{"formula": "monoclinic Cd3S3Se2Zn2", "sg": "Cm", "xc": "r2SCAN", "E_f [eV per atom]": -0.82}
{"formula": "hexagonal Be5Hf", "sg": "P6/mmm", "xc": "vdW-DF-cx", "remark": "doubtful: the result may have an error that comes from the set-up or the analysis", "bulk modulus B [GPa]": 182}
{"formula": "hexagonal platinum disulfide (PtS2)", "sg": "P63mc", "xc": "PBE+D3(BJ)", "isotropic shear modulus μ (Hill approximation) [GPa]": 32.91, "VRH-averaged elastic modulus E [GPa]": 82.71, "single-crystal elastic constant C11 [GPa]": 184.7, "single-crystal elastic constant C12 [GPa]": 66.63, "single-crystal elastic constant C13 [GPa]": 26.07}
{"formula": "trigonal AlGaN2", "sg": "P3m1", "case": "-1% axial strain in the [1-100] direction", "xc": "LDA", "electron band mass [m_0]": 0.25}
{"formula": "orthorhombic silver aluminum telluride (AgAlTe2)", "sg": "Amm2", "xc": "r2SCAN+D3(BJ)-ATM", "E_f [eV per atom]": -0.16}
{"formula": "rhombohedral Au4InSn", "sg": "R3", "case": "at 8 GPa", "xc": "PBE", "D(E) averaged from about 0.2 eV below to about 0.2 eV above E_F [states/eV per atom]": 0.291}
{"formula": "trigonal C2HfSi", "sg": "P3m1", "xc": "PBE", "remark": "doubtful: it includes the strain energy of another functional's geometry", "E_f [eV per atom]": -0.10}
{"formula": "orthorhombic CoNiPt2", "sg": "Cmmm", "case": "under biaxial strain of +2% in the (010) plane, other dimensions fixed", "xc": "EAM (force field)", "energy relative to the unstrained structure [meV/atom]": 14.88, "mean in-plane stress (negative in compression) [GPa]": 9.040}
{"formula": "CaIrO3", "sg": "I4/mcm", "xc": "PBE", "D(E) averaged from about 0.2 eV below to about 0.2 eV above E_F [states/eV per atom]": 0.504}
{"formula": "orthorhombic Br5IRb2SnSr", "sg": "Pmmm", "xc": "PBEsol", "largest Rb–ligand distance in the first coordination shell [Å]": 4.357}
{"formula": "Ti2AgIn", "sg": "P4mm", "xc": "LDA", "D(E) averaged from about 0.2 eV below to about 0.2 eV above E_F [states/eV per atom]": 1.003, "Fermi-surface average of v_F [10⁵ m/s]": 2.573}
{"formula": "monoclinic Cu2TiZr", "sg": "Cm", "case": "-0.5% axial strain in the [001] direction", "xc": "MACE-MPA-0 (machine-learned potential)", "energy relative to the unstrained structure [meV/atom]": 0.066, "uniaxial stress (tension positive) [GPa]": -0.256}
{"formula": "BiSbTe3", "case": "sheet", "xc": "PBEsol", "IP [eV]": 5.27}
{"formula": "tetragonal Nb2O6W", "sg": "P42/mnm", "xc": "PET-OMat-S (machine-learned potential)", "bulk modulus B [GPa]": 229}
{"formula": "trigonal SSe3W2", "sg": "P3m1", "xc": "GW (G0W0 from PBE)", "theoretical VBM–CBM gap [eV]": 1.11}
{"formula": "monoclinic MoSi8W3", "sg": "C2/m", "case": "(010) in-plane biaxial strain of +1.5%", "xc": "PBEsol", "theoretical VBM–CBM gap [eV]": 0.00}
{"formula": "orthorhombic Al11RhTa4", "sg": "C222", "xc": "LDA", "E_f [eV per atom]": -0.34}
{"formula": "CsCl-type cobalt monosilicide", "sg": "Pm-3m", "xc": "r2SCAN", "D(E) averaged from about 0.2 eV below to about 0.2 eV above E_F [states/eV per atom]": 0.510, "Fermi-surface average of v_F [10⁵ m/s]": 2.794, "spin polarization near the Fermi level [%]": -64.09, "largest atomic spin magnetic moment [μB]": 0.957}
{"formula": "trigonal silver aluminate (AgAlO2)", "sg": "P3m1", "observed": "AgAlO2 (β, cristobalite type): band gap 2.95 eV", "xc": "LAK", "theoretical VBM–CBM gap [eV]": 0.00}
{"formula": "rhombohedral Bi2SSeTe", "sg": "R3m", "case": "(0001) in-plane biaxial strain of +1%", "xc": "PBE0@PBE", "theoretical VBM–CBM gap [eV]": 0.61}
{"formula": "Hf2S10Zr3", "case": "2D form, under an in-plane biaxial strain of -2.4%", "xc": "PBE", "mean nearest-neighbor separation [Å]": 2.544, "thickness d from the bottommost to the topmost atom [Å]": 3.000, "minimum first-shell distance around Zr [Å]": 2.553, "largest Zr–ligand distance in the first coordination shell [Å]": 2.557}
{"formula": "γ-nickel", "observed": "volume 10.94 Å³/atom (diffraction)", "xc": "PBE", "average volume per atom [Å3/atom]": 10.8}
{"formula": "rhombohedral CdTe2Zn", "sg": "R3m", "xc": "PBEsol", "crystal density [g/cm³]": 5.838, "mean nearest-neighbor separation [Å]": 2.671, "a [Å]": 4.423, "lattice constant c [Å]": 21.81, "average nearest-neighbor distance at the 4-coordinate Te site [Å]": 2.717}
{"formula": "tetragonal GeMgO2", "sg": "P4mm", "xc": "rev-vdW-DF2", "average volume per atom [Å3/atom]": 14.4}
{"formula": "hexagonal MoSe4W", "sg": "P-6m2", "case": "(0001) in-plane biaxial strain of +1.5%", "xc": "PET-OMat-S+D3(BJ) (machine-learned potential)", "energy relative to the unstrained structure [meV/atom]": 5.945, "mean in-plane stress (negative in compression) [GPa]": 3.133}
{"formula": "tetragonal barium iron niobate (Ba2FeNbO6)", "sg": "P4/mmm", "xc": "MACE-MPA-0 (machine-learned potential)", "average volume per atom [Å3/atom]": 14.0}
{"formula": "GaInS2", "case": "2D form, under an in-plane biaxial strain of +2%", "xc": "LDA", "remark": "doubtful", "IP [eV]": 6.17}
{"formula": "tetragonal zinc tin arsenide (ZnSnAs2)", "sg": "P-4m2", "case": "in the ZnSnP2 lattice", "xc": "PBE", "mean nearest-neighbor separation [Å]": 2.428, "average nearest-neighbor distance at the 4-coordinate As site [Å]": 2.474}
{"formula": "rhombohedral CdSnTe2", "sg": "R3m", "case": "[1-100]–[11-20] shear strain: +1.5%", "xc": "PBE+D3(BJ)", "energy relative to the unstrained structure [meV/atom]": 0.288, "shear stress σ_s [GPa]": 0.183}
{"formula": "cubic Cu3Ru", "sg": "Fm-3m", "xc": "r2SCAN", "E_f [eV per atom]": 0.30}
{"formula": "rhombohedral AlGa2In2Sb5", "sg": "R3m", "xc": "PET-OMat-S (machine-learned potential)", "E_f [eV per atom]": -0.11}
{"formula": "trigonal Al3As2Sb", "sg": "P3m1", "xc": "PBE", "single-crystal elastic constant C13 [GPa]": 30.24, "single-crystal elastic constant C33 [GPa]": 121.9, "single-crystal elastic constant C44 [GPa]": 31.00, "VRH Poisson's ratio": 0.254, "Vickers hardness H_V from an empirical formula [GPa]": 5.305, "v_L (polycrystal) [km/s]": 5.295}